| crystal | space group | expt. | method | V/N [Å^3/atom] |
|---|---|---|---|---|
| orthorhombic Pd₂RbI₄ | Pmmm | - | r²SCAN+rVV10 | 41 |
| Bi2C40(CO3)3 | P321 | - | r²SCAN+rVV10 | 10 |
| orthorhombic lithium gallium disulfide | - | volume 20.01 Å³/atom (diffraction) | r²SCAN+rVV10 | 20 |
| FeAlSb2O8 | P2/m | - | r²SCAN+U | 11 |
| CdSiP2 | Pmc21 | - | r2SCAN meta-GGA | 21 |
| LiPt6B | R-3 | - | r2SCAN meta-GGA | 14 |
| Fe4Mo3O13 | P1 | - | r²SCAN+U | 25 |
| orthorhombic La₆Na₅O₆Br₁₃ | Cmm2 | - | r2SCAN meta-GGA | 25 |
| cubic BaP₂N₄ | F4̄3m | - | r2SCAN meta-GGA | 14 |
| post-perovskite sodium nickel trifluoride | - | volume 11.26 Å³/atom (293 K, diffraction) | r2SCAN meta-GGA | 11 |
| tetragonal PdNi₃S₄ | P4₂/m | - | r2SCAN meta-GGA | 15 |
| VSe4 | C2/c | - | r²SCAN+rVV10 | 26 |
| monoclinic Eu₂GeSe₄ | P2₁ | volume 28.02 Å³/atom (diffraction) | r²SCAN+rVV10 | 27 |
| trigonal Hg₁₁Te₉ | P3m1 | - | r2SCAN meta-GGA | 35 |
| TlCr2V3S8 | Cm | - | r2SCAN meta-GGA | 18 |
| monoclinic TaNa₄O₄Cl | C2/c | - | DFT (PBE) | 16 |
| rhombohedral Dy₂CO | R3̄m | - | r2SCAN meta-GGA | 15 |
| monoclinic CrNaH₄ | P2₁ | - | r2SCAN meta-GGA | 9 |
| orthorhombic BeRhGd | Pnma | - | DFT (PBE) | 17 |
| monoclinic Tl₂Cd₃C₄N₈ | C2/m | - | r2SCAN meta-GGA | 16 |
| orthorhombic sodium ferrite | C222₁ | NaFeO2 (Pna21): volume 13.60 Å³/atom (diffraction) | r²SCAN+U | 16 |
| LiClO4·H2O | P1 | - | r²SCAN+rVV10 | 12 |
| trigonal Eu₂IF₃ | P3̄m1 | - | r2SCAN meta-GGA | 20 |
| LuCuSb2 | P4/nmm | - | r2SCAN meta-GGA | 22 |
| WRu2B | Cmcm | - | r2SCAN meta-GGA | 12 |
| hexagonal caesium tetrafluoroaluminate | P6̄2m | volume 16.12 Å³/atom (diffraction) | r2SCAN meta-GGA | 16 |
| triclinic CoAgF₃ | P1̄ | - | r²SCAN+U | 14 |
| orthorhombic Bi₂CuPd₅ | Pmma | - | r2SCAN meta-GGA | 17 |
| tetragonal rubidium silver bismuth chloride | I4/m | - | r²SCAN+rVV10 | 29 |
| cubic AuCs₂As | Fm3̄m | - | DFT (PBE) | 43 |
| RbY2Cl7 | Cmmm | - | r2SCAN meta-GGA | 30 |
| cubic ZrK₄O₄ | P4̄3m | - | HSE06 hybrid DFT | 20 |